Sc2AlN3 (space group I4/mmm) / DFT (PBEsol) / elastic constant C44: 182.9 GPa / Poisson's ratio (Hill average): 0.195 / longitudinal speed of sound in a polycrystal: 10.18 km/s / transverse speed of sound in a polycrystal: 6.265 km/s / elastic Debye temperature: 943.5 K
delafossite CuGaO2 (space group R-3m), +1% biaxial strain in the (0001) plane / hybrid DFT (HSE06) / calculated band gap: 2.38 eV [experimental value: unstrained CuGaO2 (R-3m): band gap = 2.55 eV (powder, optical absorption)]
GeC (space group R-3m, #166), uniaxial strain ε = +3% along [1-100] / DFT (PBEsol) (remark: without LO-TO splitting) / highest zone-center phonon: 949 cm-1
LiIO3 (space group P63) / DFT (PBEsol) / elastic constant C33: 58.91 GPa / elastic constant C44: 22.98 GPa / Poisson's ratio (Hill average): 0.219 / longitudinal speed of sound in a polycrystal: 4.002 km/s / transverse speed of sound in a polycrystal: 2.400 km/s / elastic Debye temperature: 337.8 K [experimental value: C33 = 55.9 GPa (α, single crystal, constant electric field), C44 = 17.8 GPa (at room temperature, by ultrasonic pulse-echo overlap, on a single crystal), Poisson's ratio = 0.23, longitudinal speed of sound = 3.864 km/s (hexagonal, 298 K, Hill average of single-crystal elastic constants), transverse speed of sound = 2.24 km/s (hexagonal, 298 K, Hill average of single-crystal elastic constants), Debye temperature = 311.2 K (hexagonal, 298 K, from elastic constants, Hill average of single-crystal elastic constants)]
HfZrC (space group R3m) / DFT (LDA) / volume: 15.9 Å³/atom
Ru2Ge3 (space group I4/mmm) / DFT (r2SCAN) / volume: 14.5 Å³/atom [experimental value: Ru2Ge3 (Pbcn): volume = 14.68 Å³/atom (diffraction)]
zinc-blende ZnSe (space group F-43m, #216), biaxially strained by +2.25% in the (001) plane / PBE0@PBE / calculated smallest direct gap: 2.918 eV [experimental value: ZnSe (F-43m): band gap = 2.7 eV (p-type)]
defect chalcopyrite Al2HgTe4 / DFT (PBEsol) / elastic Debye temperature: 182.2 K